First-principles data

crystal  symmetry  measured  functional  mean atomic volume [Å3/atom]
tetragonal SrTiO3  -  volume 11.84 Å³/atom (diffraction)  r²SCAN  11.9
nickeline (NiAs)  -  volume 14.07 Å³/atom (diffraction)  PET-OMat-S (machine-learned potential)  14.4
ZrTaNbGa9  Cm  -  PET-OMat-S (machine-learned potential)  16.6
Si3Ge  P3m1  -  GFN1-xTB (tight binding)  22.6
Nb6B3C  Amm2  -  PET-OMAD-S (machine-learned potential)  12.2
B2NAs  P3m1  -  MACE-MPA-0 (machine-learned potential)  10.1
HfZr3O8  Immm  -  MACE-MPA-0 (machine-learned potential)  13.2
SnGe2N4  P21/m  -  PET-OMAD-S (machine-learned potential)  13.7
hexagonal WN  P-6m2  volume 10.23 Å³/atom (diffraction)  GGA-PBE  10.3
Cd4Zn3HgSe8  Cm  -  Stillinger-Weber (force field)  25.8
InSiGeNbO8  I-4m2  -  GGA-PBEsol  11.0
CdGa2O4  R3m  -  MACE-MPA-0 (machine-learned potential)  12.5
Ga5AlN6  P31m  -  MACE-MPA-0 (machine-learned potential)  11.5
TeSe5  C2  -  rVV10  28.2
NbP  I41md  -  PET-OMAD-S (machine-learned potential)  15.6
InGaSSe  R3m  -  PET-OMat-S+D3(BJ) (machine-learned potential)  25.2
HfSnO4  Cmmm  -  MACE-MPA-0+D3(BJ) (machine-learned potential)  12.5
Ta2MoCo  Fm-3m  -  GGA-PBE  15.7
cubic SrSnO3  -  SrSnO3 (Pnma): volume 13.13 Å³/atom (diffraction)  MACE-MPA-0 (machine-learned potential)  13.9
Ta2W2Mo  I4mm  -  EAM (force field)  16.6
TiV3Co3PdSi4  Pm  -  GGA-PBEsol  12.4
PtNiGeSi  P4mm  -  GGA-PBEsol  13.7
D022 VAl3  -  -  r²SCAN  14.4
KNa2SbS4  I-42m  -  SevenNet-l3i5 (machine-learned potential)  26.0
zinc-blende SiGe  -  -  GGA-PBEsol  21.3
monoclinic CoGe  C2/m  -  PET-OMat-S (machine-learned potential)  13.4
Cr3CuC  Pm-3m  -  GGA-PBE  11.1
CaSnO3  R-3  volume 13.29 Å³/atom (diffraction)  r²SCAN  13.5
Pt2Cu2TeS3  I4/mmm  -  GGA-PBEsol  16.2
SbSBr  Pnma  volume 26.01 Å³/atom (diffraction)  PBE+D3(BJ)  26.0
Ge3Si5  Amm2  -  GFN1-xTB (tight binding)  22.8
SnSiO4  Cmmm  -  SevenNet-l3i5 (machine-learned potential)  10.1